Computed values

formula; space group; system; functional; volume [Å³/atom]; experiment
Rb4Zn6Ga4SnBi12; I-43m; no spin; r2SCAN; 31.3; -
β-LiAg; Pm3̄m, no. 221; -; r2SCAN; 15.6; volume 15.90 Å³/atom (diffraction)
Zn₃Se₂Cl₂; P4̄m2, no. 115; -; HSE06; 25.4; -
Ti4TaNb2C2N5; R-3m; -; r2SCAN; 10.2; -
MoS2; P63/mmc; -; LDA; 17.0; volume 17.86 Å³/atom (diffraction)
Ba₈Be₂₄O₃₁; C2, no. 5; -; r2SCAN; 11.0; -
Mg₂CdGa; I4/mcm, no. 140; -; r2SCAN; 20.5; -
Cu2Ag2Sn; P4/m; -; r2SCAN+rVV10; 15.8; -
TiTa₇; R3̄m, no. 166; -; PBEsol; 17.5; -
Cs₂Zn₃Te₄; Ibam, no. 72; -; r2SCAN; 35.2; -
PbV₄O₉; P4/n, no. 85; -; r2SCAN+U; 13.2; -
NaB5N5(PF6); P1; -; r2SCAN+rVV10; 11.6; -
RbTaN₂; Pna2₁, no. 33; -; r2SCAN; 19.8; -
Ca2Y2TeSe3; R-3m; -; r2SCAN; 26.3; -
Ca₂Ga₂O₅; Pnma, no. 62; -; HSE06; 12.1; -
AlAsO₄; P1̄, no. 2; -; r2SCAN; 8.8; AlAsO4 (P3121): volume 13.66 Å³/atom (diffraction)